DFT results

At the PBE+D3 level, cubic InAs in F-43m shows a volume of 29.1 Å³ per atom. Experimentally, InAs (F-43m) has a volume of 27.79 Å³/atom (diffraction). According to LAK, Ba2TiZrO6 in P4/mmm has a harmonic average of the effective mass of holes over crystal directions of 1.389 m0. At the LDA level, Te in Pm-3m shows a DOS within ~0.2 eV of EF of 0.534 states/eV per atom and a Fermi-surface average of vF of 16.39 10⁵ m/s. According to rVV10, Mo3WTe8 in P-6m2 (-2% uniaxial deformation along [11-20]) has a unit-cell parameter c of 28.59 Å, a crystal density of 7.854 g cm⁻³, a mean nearest-neighbor separation of 2.756 Å, a shortest bond length from Te to its first coordination sphere of 2.755 Å, a largest Te–ligand distance in the first coordination shell of 2.774 Å and a strain averaged over the two transverse directions of 0.437 %. At the PBEsol level, TiHfNO in R3m shows a ΔEf of -2.24 eV per atom. According to r2SCAN, HfVN2 in R-3m has a volume of 10.2 Å³ per atom. At the rigid-ion Morse (force field) level, Co3MgO4 in Pm (remark: without LO-TO splitting) shows a top zone-centre optical mode of 610 cm-1. At the MACE-MPA-0 (machine-learned potential) level, Li8HfO6 in R-3 (+3% uniaxial strain along [0001], other dimensions held) shows an energy relative to the unstrained structure of 4.549 meV per atom and a uniaxial stress σ (positive in tension) of 5.132 GPa. According to rev-vdW-DF2, AlGaAsSb in Pmm2 has a volume of 26.8 Å³ per atom. At the HSE06 level, a sheet of Ge shows a computed band gap Eg of 0.00 eV. According to revTPSS, AlScIn2O6 in P4/mmm has a DOS within ~0.2 eV of EF of 0.321 states/eV per atom. According to PBE+D3(BJ), Ag2CO3 in P6_3/mmc (remark: doubtful) has a harmonic average of the effective mass of holes over crystal directions of 1.527 m0. At the HSE06@PBE level, WZ AlAs ((10-10) in-plane biaxial strain of +3.6%) shows a computed band gap Eg of 1.91 eV. Experimentally, unstrained AlAs (zinc blende, F-43m) has a band gap of 2.2 eV (300 K). According to PBEsol, Ge3Si5 in Pmm2 (+1% biaxial strain in the (001) plane) has an energy relative to the unstrained structure of 1.964 meV per atom and a mean in-plane stress σ∥ (positive = tensile) of 1.492 GPa. At the LAK level, HfZrGe2O8 in I-4 (remark: doubtful) shows a harmonic average of the effective mass of holes over crystal directions of 1.554 m0. At the PBE level, AlIn2N3 in P-3m1 (at p = 4 GPa) (remark: doubtful) shows an average high-frequency dielectric constant of 8.366 and a long-wavelength refractive index n∞ averaged over polarisation directions of 2.892. At the CHGNet 0.3.0 (machine-learned potential) level, 4H-MnSrO3 in P6_3/mmc ((0001) in-plane biaxial strain of -4.5%) (remark: not the ground state) shows a volume of 11.5 Å³ per atom. In the lab, unstrained MnSrO3 (P63/mmc) shows a volume of 11.64 Å³/atom (diffraction). According to rigid-ion Morse (force field), Ti2ZrBa3O9 in Pmm2 (-2% uniaxial deformation along [001]) (remark: doubtful) has a volume of 13.4 Å³ per atom. At the rev-vdW-DF2 level, MoWTe4 in P-6m2 (+1.6% uniaxial deformation along [1-100]) shows an energy relative to the unstrained structure of 2.374 meV per atom and a uniaxial stress σ (positive in tension) of 1.870 GPa. At the HSE06@PBE level, Ge2SbAsTe5 in P3m1 ((0001) in-plane biaxial strain of +0.8%) (remark: doubtful: the step to a band edge, which was taken from another method's bands, may not hold here) shows a computed direct gap Eg,dir of 0.465 eV. At the MACE-MPA-0 (machine-learned potential) level, WVSi4 in F222 shows a ΔEf of -0.40 eV per atom. According to PET-MAD-S 1.6 (machine-learned potential), CsCl-type RuSi in Pm-3m (-1.5% uniaxial deformation along [001]) has an energy relative to the unstrained structure of 3.488 meV per atom and a uniaxial stress σ (positive in tension) of -5.992 GPa. According to PBE, Ba2SI2 in Ibam (-3% uniaxial strain along [010]) has a lattice constant a of 8.853 Å, a b of 13.09 Å, a unit-cell parameter c of 7.939 Å, a crystal density of 4.048 g cm⁻³, a mean nearest-neighbor separation of 3.188 Å and a shortest bond length from Ba to its first coordination sphere of 2.996 Å. At the TPSS level, V2Cd2O7 in Fd-3m (remark: doubtful: it includes the strain energy of another functional's geometry) shows a ΔEf of -1.83 eV per atom.